At the PET-OMat-S (machine-learned potential) level, Fe2LaC2 [I4/mmm] shows an elastic constant C44 of 50.91 GPa, a Poisson's ratio (Hill average) of 0.298, a longitudinal speed of sound in a polycrystal of 5.614 km/s, a transverse speed of sound in a polycrystal of 3.010 km/s and an elastic Debye temperature of 432.6 K.
At the MACE-MPA-0 (machine-learned potential) level, ErAgIn [P-62m] shows a bulk modulus of 65 GPa.
According to r²SCAN, RuNiAl2 [P4/mmm] has a density of states within about 0.2 eV of the Fermi level of 0.338 states/eV per atom and a mean Fermi velocity of 5.425 10⁵ m/s.
According to BEEF-vdW, Ag5Mn3 [P2/m] has a net moment of 0.00 μB/atom.
At the HSE level, Al4PtRu2 [R-3m] shows an energy of formation of -0.79 eV/atom.
At the GGA-PBEsol level, HfSeH2 [R3m] (remark: without LO-TO splitting) shows a top optical phonon of 1397 cm-1.
According to GGA-PBEsol, SrCaIrPtSn4 [Amm2] (+1% biaxial strain in the (001) plane, other dimensions held) has a density of states within about 0.2 eV of the Fermi level of 0.396 states/eV per atom, an energy relative to the unstrained cell of 2.942 meV/atom and a mean in-plane stress, positive in tension of 1.962 GPa.
According to r2SCAN+D3(BJ), C34H42N6NiS4 [P-1] (at 1.5 GPa) has a lowest optical phonon at the zone centre (negative if imaginary) of 38.14 cm⁻¹.
According to GGA-PBEsol, CuLaBaS2Se [Cmcm] has an energy of formation of -1.71 eV/atom.
At the DFT-LDA level, L1₂-ordered AgPt3 shows a mean Fermi velocity of 4.202 10⁵ m/s.
At the PBEsol+DMFT level, Co2PtMn [P4/mmm] shows a largest lasting moment of a d shell in the paramagnet of 2.876 μB and a largest instantaneous moment of a d shell of 3.246 μB.
Experiment gives CaO (Fm-3m) a volume of 13.94 Å³/atom (298 K, diffraction). At the r²SCAN level, B2 calcia shows a volume of 12.2 Å³/atom.
Experiment gives unstrained UPSe (P4/nmm) a volume of 21.30 Å³/atom (diffraction). According to HSE, UPSe [P4/nmm] (+0.8% uniaxial strain along [001]) has a volume of 21.3 Å³/atom.
At the optB88-vdW level, CuCaSrN [Cmcm] (remark: doubtful: it includes the strain energy of another functional's geometry) shows an energy of formation of -0.64 eV/atom.
According to MS0, Li8SnSiO8 [Amm2] has a computed band gap of 3.99 eV.
At the MACE-MPA-0 (machine-learned potential) level, MoCrMgO6 [Cm] shows a volume of 14.7 Å³/atom.
At the SevenNet-l3i5 (machine-learned potential) level, Sr2Hg2As3 [C2/m] shows an energy of formation of -0.66 eV/atom.
According to MACE-MPA-0 (machine-learned potential), InFe2Zr2 [P4/mbm] has a bulk modulus of 91 GPa.
At the GGA-PBEsol level, LaPtAuAl2 [P4/nmm] shows a computed band gap of 0.00 eV.
According to RPA@r2SCAN, titanium digermanide [I4/mmm] has an energy of formation of -0.20 eV/atom.
At the r2SCAN+D3(BJ) level, C34H22S4 [C2/m] (at 0.5 GPa) shows a hole mass (harmonic mean over directions) of 1.114 m_e.
At the optB86b-vdW level, LiZrNiIn [P-43m] (remark: doubtful: it includes the strain energy of another functional's geometry) shows an energy relative to the F-43m order of 174.6 meV/atom.
At the rVV10 level, TaF3Br [C2/m] shows a bulk modulus of 19 GPa.
According to rev-vdW-DF2, C7H8O2Te [P-1] has a computed smallest direct gap of 2.015 eV.